SeTe (No. 154) was studied in r2SCAN+rVV10, where its volume equals 30.3 Å³/atom.
SiTeO4 (Cmmm) (at 15 GPa) was studied in DFT (PBE), where its longest distance from O to its first shell of neighbours equals 1.844 Å and its change in volume equals -6.660 %.
4H-germanium (ε_biax = -1.2% in the (0001) plane) was studied in DFT (PBE), where its lowest optical phonon at the zone centre (negative if imaginary) equals 47.21 cm⁻¹.
Within PET-MAD-S 1.6 (machine-learned potential), ordered Ta₀.₅Nb₀.₅C (No. 156) is found to have a formation energy of -0.72 eV/atom.
indium aluminum copper oxide (InAlCuO₄) (No. 160) was studied in DFT (PBEsol), where its net magnetic moment equals 0.14 μB/atom.
Within PET-OMAD-S (machine-learned potential), Ga₇N₄P₃ (No. 160) is found to have a lowest optical phonon at the zone centre (negative if imaginary) of 46.22 cm⁻¹.
cadmium magnesium zinc selenide (CdMgZn₂Se₄) (No. 111) (ε_biax = +0.8% in the (110) plane) was studied in DFT (PBE) (remark: without LO-TO splitting), where its highest zone-center phonon frequency equals 280 cm-1.
Within DFT (PBE), purple plague (AuAl₂) is found to have a volume of 18.5 Å³/atom. When it is measured, the volume is 18.00 Å³/atom (diffraction).